Computed values

IrPb₂ (Fm-3m, cubic)
functional: r2SCAN
mean atomic volume: 24.3 A^3/atom

caesium iodide (R-3, rhombohedral)
functional: PBE
mean atomic volume: 120.4 A^3/atom
measured: CsI (Pm-3m): volume = 47.62 Å³/atom (diffraction)

LuAgOSe (P4bm, tetragonal)
functional: r2SCAN+D4
mean atomic volume: 17.5 A^3/atom

HfZrI₄ (P2/m, monoclinic)
functional: PBE
mean atomic volume: 35.2 A^3/atom

orthorhombic yttrium nickelate perovskite
functional: r2SCAN
mean atomic volume: 10.5 A^3/atom

KMn₄AsSe₃ (Pm, monoclinic)
functional: HSE06
mean atomic volume: 29.1 A^3/atom

dithulium trisulfide (P6₃22, hexagonal)
functional: r2SCAN
mean atomic volume: 24.1 A^3/atom
measured: Tm2S3 (R-3c): volume = 24.11 Å³/atom (diffraction)

Ba₅Pb₁₁F₃₂ (Pm, monoclinic)
functional: PBE0
mean atomic volume: 17.2 A^3/atom

tantalum triselenide (P2₁/m, monoclinic)
functional: r2SCAN+rVV10
mean atomic volume: 21.8 A^3/atom

RhSeCl (P6₃mc, hexagonal)
functional: r2SCAN+rVV10
mean atomic volume: 20.6 A^3/atom

BeGeN₂ (Pmc2₁, orthorhombic)
functional: r2SCAN
mean atomic volume: 9.2 A^3/atom

FeSCl (Pca2₁, orthorhombic)
functional: r2SCAN+rVV10
mean atomic volume: 23.1 A^3/atom

Th₂AsON (Cmmm, orthorhombic)
functional: HSE06
mean atomic volume: 19.6 A^3/atom

Lu2MgS4 (Fd-3m)
functional: PBE
mean atomic volume: 23.8 A^3/atom
measured: volume = 23.44 Å³/atom (diffraction)

CsKPtP₂ (Cmcm, orthorhombic)
functional: r2SCAN
mean atomic volume: 28.6 A^3/atom

KCoO₂ (P4₁2₁2, tetragonal)
functional: r2SCAN
mean atomic volume: 15.2 A^3/atom
measured: KCoO2 (P4/nmm): volume = 14.36 Å³/atom (diffraction)